- In2Ga3PAs4 [Cm], neutral In vacancy, 30-atom cell, from the pure elements: r2SCAN E_form 3.8 eV
- Ag2Au5Pd2 [C2/m, #12]: LDA density of electronic states g(E) within roughly 0.4 eV on either side of the Fermi level 0.326 states/eV per atom
- Cd5Mg2STe6 [Cm, #8], Se incorporated on the Te sublattice (SeTe) (site 5 of 6), substituted fraction x = 1/12: AM05 calculated largest gap near EF 0.829 eV, calculated energy gap between occupied and unoccupied states 0.829 eV
- HfO3Sr [R-3c, #167]: r2SCAN lattice parameter a 5.801 Å, c-axis lattice parameter 14.11 Å
- CaIrO3-type GeMgO3: GW (G0W0@r²SCAN) calculated largest gap near EF 5.378 eV, calculated energy gap between occupied and unoccupied states 5.378 eV; vs lab value: GeMgO3 (Pbca): optical gap 5.68 eV (polycrystal, 295 K, diffuse reflectance)
- Pt4Pd4Bi [I4/mmm], (110) surface, 12.0 Å film: HISS calculated bandgap 0.0 eV
- Ni2AuSn4 [R-3m], (11-20) surface, 4.2 Å film: HSEsol (remark: doubtful: it includes the strain energy of another functional's geometry) surface energy σ 1.0 J m⁻²
- As2Ba [Pc, #7], Sb incorporated on the As sublattice (SbAs) (site 4 of 6), substituted fraction x = 1/24: r²SCAN+rVV10 calculated largest gap near EF 0.487 eV, calculated energy gap between occupied and unoccupied states 0.487 eV
- Cd5Hg3Se4Te4 [Pm], Ga substituting for Hg (site 1 of 3), 1 in 6: r²SCAN+SOC (remark: doubtful: it includes the strain energy of another functional's geometry) substitution energy 0.0 eV
- Cu5Si [Cm, #8], neutral Si-on-Cu antisite defect (SiCu) (site 3 of 5), 36 atoms/cell: MS-B86bl density of electronic states g(E) within roughly 0.4 eV on either side of the Fermi level 0.288 states/eV per atom
- HfI4 [P-1], neutral Hf vacancy, 30-atom cell, Hf-rich: r²SCAN+D3(BJ) E_form 6.5 eV
- AuCu2GeMg4 [C2/m, #12]: PET-OMat-S (machine-learned potential) formation energy referenced to the R-3m phases of Mg4Au3Ge and Mg4Cu3Ge -8.830 meV per atom
- WC-type NTa, Pd incorporated on the Ta sublattice (PdTa), 12.5% Pd doping: r2SCAN lattice parameter a 2.955 Å, c-axis lattice parameter 2.870 Å, ⟨dNN⟩ (dopant site, 6-fold coordination) 2.369 Å, ΔV_atom/V_atom 0.809 %
- BiMg8 [I4/mmm, #139], (001) surface plane, film 8.9 angstroms in thickness: r²SCAN+D3(BJ) surface energy σ 0.8 J m⁻²
- Sn3Sr2Zn5 [P4mm, #99], neutral missing Sn atom (VSn) (site 2 of 3), 30 atoms/cell: LDA density of electronic states g(E) within roughly 0.4 eV on either side of the Fermi level 0.342 states/eV per atom
- MoSbTi2 [P4/mmm, #123], Ta incorporated on the Ti sublattice (TaTi), substituted fraction x = 1/16: HSE06 substitution energy 0.5 eV